According to HSE06 with spin-orbit coupling where it matters, over all directions, CdIn<sub>2</sub>S<sub>4</sub> (Fd-3m, #227) has a conduction-band effective mass of 0.15 m₀. When it is measured, the electron mass is 0.19 m_e (single crystal, density-of-states mass from Seebeck and Hall measurements).

According to hybrid DFT (HSE06), KPd2O3 (R-3m) has a valence band complexity factor N<sub>v</sub>*K* from HSE06 of 2.8, a m<sub>h</sub>* in the lightest direction (HSE06) of 0.98 m₀, a smallest HSE06-calculated vertical energy distance from the hole band to the next band near the VB edge of 0.23 eV, an assured HSE06 complexity factor for holes of 2.0 and an assured m*<sub>DOS</sub>,h (HSE06) of 2.14 m₀.

According to DFT (r2SCAN), Fe<sub>13</sub>Pt<sub>3</sub> (Amm2, #38) has a formation energy from the elements of -0.1 eV per atom.

According to DFT (r2SCAN), the (311) surface of La<sub>2</sub>CdO<sub>4</sub> (Fd-3m, #227) has a surface formation energy of 0.7 J/m^2.